Computed values

LDA run on WC-type NbN (P-6m2), +4.5% shear strain between [11-20] and [1-100] finished: density of states within about 0.2 eV of the Fermi level = 0.112 states/eV per atom, energy relative to the unstrained cell = 13.10 meV/atom, shear stress = 9.041 GPa
PBEsol run on MnCu3Al2 (P4/mmm) (remark: not the ground state) finished: lowest optical phonon at the zone centre (negative if imaginary) = 121.7 cm⁻¹
mBJ run on YIn3AlN5 (Imm2), on the lattice of ScIn3AlN5 finished: mean electron effective mass = 0.23 m_e
HSE06 run on ZrNi2Si2 (I4/mmm), +2% biaxial strain in the (100) plane finished: computed band gap = 0.00 eV
WC run on ScHfP (P4/nmm) finished: density of states within about 0.2 eV of the Fermi level = 0.824 states/eV per atom
r2SCAN run on SrAg2Si2 (I4/mmm), +2% biaxial strain in the (001) plane finished: lattice constant a = 4.477 Å, lattice constant c = 10.30 Å, density = 5.782 g/cm³, mean distance to the nearest neighbour = 2.664 Å, shortest distance from Ag to its first shell of neighbours = 2.647 Å, longest distance from Ag to its first shell of neighbours = 2.647 Å; vs measured: unstrained SrAg2Si2 (I4/mmm): a = 4.38, c = 10.48 Å; unstrained SrAg2Si2 (ThCr2Si2 type, I4/mmm): density 5.94 g/cm³ (X-ray density, X-ray diffraction)
vdW-DF-C09 run on MgTi3Cu4 (R-3m) finished: density of states within about 0.2 eV of the Fermi level = 0.906 states/eV per atom, spin polarisation near the Fermi level = 3.66 %, largest spin moment on one atom = 0.758 μB
PBEsol run on Sc3Au2Al2Zn2 (Cm) finished: density of states within about 0.2 eV of the Fermi level = 0.613 states/eV per atom, shear modulus (Hill average) = 53.79 GPa, Young's modulus (Hill average) = 136.9 GPa, Poisson's ratio (Hill average) = 0.273, longitudinal speed of sound in a polycrystal = 4.790 km/s, transverse speed of sound in a polycrystal = 2.677 km/s
HSEsol run on MgMnIrPt (F-43m) (remark: not the ground state) finished: computed band gap = 0.00 eV
rSCAN run on Hg3Mg5S7Se (P3m1), -2% biaxial strain in the (0001) plane finished: computed band gap = 0.89 eV
MACE-MPA-0 (machine-learned potential) run on Ba2Pt2Au2BiAsSb2 (Pm) finished: formation energy = -0.70 eV/atom
HSE06+D3 run on ZnAs2Te (R3m), +0.5% biaxial strain in the (0001) plane finished: volume = 24.8 Å³/atom
PBEsol run on Mg3Cu4In (I4/mmm) finished: density of states within about 0.2 eV of the Fermi level = 0.234 states/eV per atom, shear modulus (Hill average) = 47.73 GPa, Young's modulus (Hill average) = 120.6 GPa, elastic constant C11 = 170.1 GPa, elastic constant C12 = 16.39 GPa, elastic constant C13 = 69.39 GPa
HSE06 run on BaAgN (C2/c) finished: computed smallest direct gap = 1.200 eV
HSE06 run on Rb2CaBr4 (I4/mmm) finished: lattice constant a = 5.674 Å, lattice constant c = 17.41 Å, density = 3.144 g/cm³, mean distance to the nearest neighbour = 3.002 Å
r2SCAN run on Sc2AuS (Cmcm) finished: formation energy = -1.48 eV/atom
r2SCAN run on CsCl-type strontium monosulfide finished: mean electron effective mass = 0.38 m_e
r²SCAN+D3(BJ) run on Si2S3Se (P1), P1 order finished: formation energy = -0.73 eV/atom
MACE-MPA-0 (machine-learned potential) run on Ni5Mn2Sb (I4/mmm) finished: formation energy = -0.08 eV/atom
v2-sregTM run on SrZn3Ga (I4mm) finished: density of states within about 0.2 eV of the Fermi level = 0.448 states/eV per atom
TASK run on beta-ytterbium orthoborate (remark: 4f levels left out) finished: median energy of the optical transitions = 13.63 eV
HSEsol run on Fe6In2SnPb3 (Imm2), at 9 GPa (remark: not the ground state; doubtful: a reported test of magnetic order or of stability may not show what is said of it) finished: net magnetic moment = 1.29 μB/atom
TASK run on NaBaVF6 (P312), +1% biaxial strain in the (0001) plane, other dimensions held finished: computed band gap = 0.86 eV
RPA@PBEsol run on B2 CoFe (remark: doubtful: it includes the strain energy of another functional's geometry) finished: energy relative to the C2/m structure = -352.1 meV/atom